Computed values

When Nb₂SrLi₂O₇ (space group I4/mmm) is calculated with GW (G0W0 from r2SCAN), the calculated energy gap is 3.03 eV.
We ran DFT-PBEsol on Pt₁₂Cr (space group Im3̄) (remark: not the ground state; without LO-TO splitting) and found that its highest-frequency Γ mode without LO–TO splitting is 241 cm^-1.
We ran v2-sregTM on In₅MnYb (space group P4/mmm) (remark: 4f moments left out) and found that its mean density of states in a window of roughly ±0.2 eV centred on E_F is 0.458 states/eV per atom and its largest single-site spin moment (m_max) is 3.366 Bohr magnetons.
When aluminium selenide (Al₂Se₃) (space group Pna2₁) (uniaxial strain ∥ [100]: +1.6%, transverse dimensions constant) is calculated with DFT (r2SCAN), the directionally averaged hole effective mass (harmonic mean) is 0.386 m₀, the ΔE vs. the undeformed cell is 1.799 meV per atom and the uniaxial tensile stress (negative in compression) is 1.673 GPa.
When MoWNbS₆ (space group P3m1) is calculated with MS-B86bl, the mean density of states in a window of roughly ±0.2 eV centred on E_F is 0.285 states/eV per atom.
We ran GFN1-xTB (tight binding) on Ti₄N₃ (space group R3̄m) and found that its mean atomic volume is 10.4 Å3/atom.
When Sc2SbS (space group R-3m) (on the lattice of Sc2BiS) is calculated with DFT (r2SCAN), the average distance from each atom to its closest neighbor is 2.748 Å and the mean distance between the antimony site and the 6 closest atoms is 2.919 Å.
When theta-aluminium oxide (space group C2/m) ([100] axis strained uniaxially by +1.2%) is calculated with BEEF-vdW, the average electron effective mass is 0.38 m₀.
We ran DFT (r2SCAN) on Ag₂VTa₅ (space group P4̄m2) and found that its formation energy from the elements is 0.26 eV/atom.
We ran rVV10 on Ti2NbMoSe8 (space group Cm) (+1.5% biaxial strain in the (100) plane) and found that its mean density of states in a window of roughly ±0.4 eV centred on E_F is 0.618 states/eV per atom, its electron spin polarization in an energy window around E_F is 10.52 %, its largest single-site spin moment (m_max) is 0.444 Bohr magnetons, its ΔE vs. the undeformed cell is 4.580 meV per atom and its avg. in-plane stress (+ = tension) is 2.168 GPa.
We ran SCAN+rVV10 on ScSiSe₃ (space group P3̄1m) and found that its mean atomic volume is 24.5 Å3/atom.
We ran DD-RSH-CAM on SnCd₄SiO₈ (space group P3m1) and found that its calculated min. direct gap is 3.499 eV.
When MoPt2 (space group P6/mmm) is calculated with DFT-PBEsol, the formation energy from the elements is -0.23 eV/atom.
When RuPrBa₂O₆ (space group I4/mmm) is calculated with DFT-PBEsol, the mean atomic volume is 14.5 Å3/atom.
When CaCsSbCl₆ (space group P312) is calculated with hybrid DFT (HSE06), the onset of the high-absorption region (α ≥ 10/μm) is 4.489 eV, the R at 589 nm is 7.674 %, the index of refraction at 589 nm is 1.766, the extinction coefficient at 589 nm is 0.000, the index of refraction at 193 nm is 2.393 and the extinction coefficient at 193 nm is 0.549.
When IrFe₅Si₂ (space group P4̄m2) is calculated with SevenNet-l3i5 (machine-learned potential), the elastic tensor component C44 is 107.8 GPa, the Poisson's ratio ν_H in the Hill approximation is 0.405, the isotropic aggregate V_P is 6.027 km/s, the isotropic aggregate V_S is 2.413 km/s and the Debye temperature from elastic constants is 362.0 K.
When PbZn₂Se₄ (space group I4̄2m) is calculated with DFT (r2SCAN), the B_0 is 35 GPa.
We ran PET-OMat-S (machine-learned potential) on Ni₃Sr₂Sb₄ (space group P4̄m2) (remark: without LO-TO splitting) and found that its highest-frequency Γ mode without LO–TO splitting is 228 cm^-1.
When Ag2Sn2SiGeSe8 (space group C2) (-1% biaxial strain in the (010) plane) is calculated with CHGNet 0.3.0 (machine-learned potential) (remark: doubtful: it relaxed to a cell whose proportions differ from the given one's by over 8%), the mean atomic volume is 28.2 Å3/atom.
We ran DFT-PBEsol on Li2PbSnS2Se2 (space group P2) and found that its calculated min. direct gap is 1.791 eV.
When In₅Te₆ (space group C2/m) is calculated with hybrid DFT (HSE06), the mean atomic volume is 30.9 Å3/atom.
We ran DFT (r2SCAN) on D019 GaFe₃ (biaxially strained by -3% in the (0001) plane) (remark: doubtful: the average over energy may be far from the value at the Fermi level itself, and can even change the other way) and found that its mean density of states in a window of roughly ±0.2 eV centred on E_F is 0.438 states/eV per atom.
When calcium orthogermanate (Ca₂GeO₄) (space group Ama2) is calculated with MACE-MPA-0 (machine-learned potential), the lowest zone-center optical phonon frequency (negative if imaginary) is -59.73 cm^-1.
When HfRu2Cu (space group P4/mmm) (at 12 GPa) is calculated with rSCAN (remark: doubtful), the average v_F is 3.699 10⁵ m/s.
When Mn₂SeTe (space group Cm) is calculated with DFT-PBEsol, the directionally averaged hole effective mass (harmonic mean) is 0.893 m₀, the Hill shear modulus is 8.33 GPa, the VRH Young's modulus is 23.38 GPa, the largest single-site spin moment (m_max) is 4.045 Bohr magnetons, the Poisson's ratio ν_H in the Hill approximation is 0.404 and the isotropic aggregate V_P is 3.167 km/s.
When CuCr₂Zr₃ (space group Cmmm) is calculated with PET-OMat-S (machine-learned potential), the B_0 is 93 GPa.
We ran DFT (r2SCAN) on Al₈Ru₂Ni₃Rh₃ (space group P4/mmm) (P4/mmm ordered phase, 67% dissimilar pairs) and found that its formation energy from the elements is -0.88 eV/atom.
When TiGeO4 (space group C2/m) is calculated with DFT (r2SCAN), the mean atomic volume is 10.9 Å3/atom.
When strontium metatantalate (SrTa₂O₆) (space group C2/m) (biaxially strained by +1.5% in the (100) plane) is calculated with DFT-PBEsol, the mean atomic volume is 14.9 Å3/atom. When unstrained SrTa2O6 (Pnma) is measured, the volume is 13.12 Å³/atom (diffraction).
We ran OFR2 on NiPtCo₅Fe₇ (space group P4mm) (P = 5 GPa) and found that its mean density of states in a window of roughly ±0.4 eV centred on E_F is 0.809 states/eV per atom, its electron spin polarization in an energy window around E_F is -64.80 % and its largest single-site spin moment (m_max) is 2.929 Bohr magnetons.
When PuRbCO₅ (space group P6₃/mmc) is calculated with HISS, the net magnetization is 0.38 μB per atom.
We ran HSE06+D3(BJ) on C18H18Br2N2O2 (space group P-1) and found that its calculated min. direct gap is 4.503 eV and its directionally averaged hole effective mass (harmonic mean) is 3.990 m₀.